Cu2PbGeS2Se2 (C2) by MACE-MPA-0 (machine-learned potential) → G_Hill 9.88 GPa, Hill-averaged Young's modulus 27.58 GPa, ν_H 0.396, polycrystalline P-wave velocity 3.162 km s⁻¹, transverse wave speed c_T in a polycrystalline solid 1.312 km s⁻¹, Debye temperature derived from elastic moduli 155.9 K
orthorhombic B4 Cr3 (Immm, #71), at 12 GPa by PET-OMat-S (machine-learned potential) → average volume per atom 7.7 Å^3/atom [measured: B4 Cr3 (Immm) at ambient pressure: volume = 8.20 Å³/atom (diffraction)]
tetragonal Al3 Cu4 (I4/mmm, #139), +1% uniaxial strain parallel to [001] by PBEsol → DOS within ~0.2 eV of E_F 0.192 states/eV per atom, total energy per atom referenced to zero strain 0.463 meV atom⁻¹
tetragonal Rh5 Sb1 Sc1 (P4/mmm, #123) by HSE06 → average volume per atom 16.1 Å^3/atom